paralammerite (Cu3(AsO4)2): theory against experiment

Volume
- calculated, r²SCAN+U: 11.92 Å³/atom
- calculated, r2SCAN: 11.9 Å³/atom
- experiment: 11.89 Å³/atom (diffraction)